Calculated properties

LDA gives SrCaHf2O6 (P4/mmm) a volume per atom of 13.3 Å3/atom.
LDA predicts that Ti3Nb2N5 (R-3m) has a volume per atom of 9.6 Å3/atom.
LDA predicts that Mg2PbAsBr3 (P4/mmm) has a volume per atom of 26.2 Å3/atom.
PBE+D3(BJ) gives W3TiS2Se6 (P3m1) a volume per atom of 19.4 Å3/atom.
r2SCAN+rVV10 gives L21 TmAg2In a volume per atom of 20.6 Å3/atom. Measurements on it find a volume of 20.24 Å³/atom (diffraction).
GFN1-xTB (tight binding) gives B3PAs2 (Imm2) (under biaxial strain of +2.4% in the (100) plane) a volume per atom of 13.2 Å3/atom.
EAM (force field) predicts that Ni2Al5 (R-3m) has a volume per atom of 13.8 Å3/atom.
rev-vdW-DF2 gives LiBiNF (P3m1) a volume per atom of 16.4 Å3/atom.
MACE-MPA-0 (machine-learned potential) gives PbSnSTe (R3m) a volume per atom of 30.6 Å3/atom.
RPBE+D3 predicts that BaB6 (Pm-3m) has a volume per atom of 11.2 Å3/atom. As measured, it has a volume of 11.11 Å³/atom (diffraction).
PBE+D3(BJ) predicts that MgPbO2 (P4mm) has a volume per atom of 16.8 Å3/atom.
PBEsol predicts that K2Na2OI2 (I4/mmm) has a volume per atom of 30.2 Å3/atom.